According to PBE, ordered Mg0.6Zn0.4O (#12) (-0.8% biaxial strain in the (001) plane) has an average electron effective mass of 0.28 mₑ.

According to PBEsol, Mo1 Ru2 Ti1 (#123) has an average volume per atom of 14.3 Å3/atom.

According to r²SCAN, anti-K2NiF4-type Ba4Sb2O has a calculated smallest direct gap of 0.959 eV.

According to PBE, C4 Mo3 Ti1 (#12) has a N(E) within ~0.2 eV of EF of 0.441 states/eV per atom.

According to LDA, Bi2 Ge1 Sb2 Te7 (#164) (remark: doubtful: the gap is so narrow that the bands may be inverted) has an average electron effective mass of 0.10 mₑ.

At the PBE+D3(BJ) level, ordered Sn0.5Ge0.5O2 (#119) (-1.2% uniaxial strain along [001]) shows a calculated smallest direct gap of 1.377 eV.

At the PET-OMat-S (machine-learned potential) level, ordered CsGeBr1.5I1.5 (#47) shows an average volume per atom of 39.6 Å3/atom.

At the PET-MAD-S 1.6 (machine-learned potential) level, ordered Ta0.25Nb0.75W (#65) shows a lowest ω_opt(Γ) (< 0 if imaginary) of 33.46 cm-1.

At the PBE level, ordered Ga0.5Al0.5As0.5Sb0.5 (#160) (remark: without LO-TO splitting) shows a top zone-centre optical mode of 311 cm-1.

At the HSE06 level, PbSiO4 (Cmmm) shows a calculated energy gap of 1.25 eV.

At the PBE+D3(BJ) level, F3 In1 (#221) (remark: doubtful: it includes the strain energy of another functional's geometry) shows a ΔE relative to R-3c of 23.57 meV/atom.

According to PBEsol, Ge1 N2 O1 Si1 (#9) (-3% biaxial strain in the (010) plane) has an average electron effective mass of 0.43 mₑ.

At the Stillinger-Weber (force field) level, CdZn3S2Se2 (Cmm2) (+2.4% biaxial strain in the (100) plane) shows an average volume per atom of 23.2 Å3/atom.

According to PBEsol, Ag2 Ba1 Se4 Ti1 (#23) (-2% biaxial strain in the (001) plane) has a longest Se bond length in the first coordination shell of 2.523 angstrom and a lattice strain Δd/d0 of the (001) planes of 2.344 %.

According to PBE, B1 Fe1 Mo1 (#69) (+1% biaxial strain in the (001) plane) has a net spin moment of 0.00 μ_B/atom.

At the LDA level, ZrPtS2Se2 (P2/m) shows an average volume per atom of 20.8 Å3/atom.

At the PET-OMat-S (machine-learned potential) level, wurtzite AlN (P63mc) (+2% uniaxial strain along [0001], other dimensions held) shows an energy relative to the unstrained structure of 4.725 meV/atom and an applied uniaxial stress (σ > 0 for tension) of 7.128 GPa.

At the revPBE level, Ta3Ru8Al (R3m) (remark: doubtful: it includes the strain energy of another functional's geometry) shows an enthalpy of formation of 0.01 eV per atom.

According to PBEsol, ordered FeCo2In0.5Al0.5 (#166) (+3.6% biaxial strain in the (0001) plane) has a lattice strain Δd/d0 of the (0001) planes of -2.080 %.

At the PBE level, C1 N4 Si2 (#41) shows a calculated energy gap of 4.37 eV.

At the PBEsol level, C1 N1 Ru1 Ti1 (#160) (remark: without LO-TO splitting) shows a top zone-centre optical mode of 634 cm-1.

At the rSCAN level, Au1 Co1 Cu1 (#156) (at 2.5 GPa) shows a net spin moment of 0.00 μ_B/atom.

At the mBJ level, ordered Ge2.5Si0.5N4 (#166) (+2% biaxial strain in the (10-10) plane, other dimensions held) shows a calculated energy gap of 3.04 eV.

At the LDA level, an ultrathin sheet of Ge1 S6 Ta1 V1 (+1.5% uniaxial strain in its plane, at right angles to a shortest lattice vector) shows an energy relative to the unstrained structure of 1.695 meV/atom and a uniaxial membrane stress (negative in compression) of 1.075 N/m.

At the MACE-MPA-0 (machine-learned potential) level, an ultrathin sheet of ordered PbS0.5Se0.5 (+4% uniaxial strain along a shortest lattice vector, other dimensions held) shows an energy relative to the unstrained structure of 9.157 meV/atom and a uniaxial membrane stress (negative in compression) of 1.479 N/m.

At the PBE level, VTiTe4 (P2/m) (remark: doubtful: it includes the strain energy of another functional's geometry) shows an enthalpy of formation of -0.53 eV per atom.

At the LDA level, ordered MoS0.5Se1.5 (#156) shows a calculated energy gap of 0.67 eV.

In the lab, Ba1 S1 (Fm-3m) shows a static permittivity of 11.3. According to PBEsol, Ba1 S1 (#216) has a static relative permittivity of 6.6.

According to PBE, Co2 Pd1 (#71) (+3% biaxial strain in the (001) plane, other dimensions held) has a N(E) within ~0.2 eV of EF of 1.217 states/eV per atom, a mean magnitude of the group velocity on the Fermi surface of 2.751 10⁵ m/s, a degree of spin polarisation around EF of -76.66 % and a largest single-site spin moment (m_max) of 1.822 Bohr magnetons.

According to PBEsol, BaPbZrHfO6 (I-4) has an enthalpy of formation of -3.01 eV per atom.

According to LDA, ordered Sn0.25Ge0.25Si0.5O2 (#10) (remark: doubtful: it includes the strain energy of another functional's geometry) has an enthalpy of formation of -2.44 eV per atom.

In experiments on Ge (Fd-3m), the volume is 22.64 Å³/atom (298 K, diffraction). At the GFN1-xTB (tight binding) level, Ge shows an average volume per atom of 24.4 Å3/atom.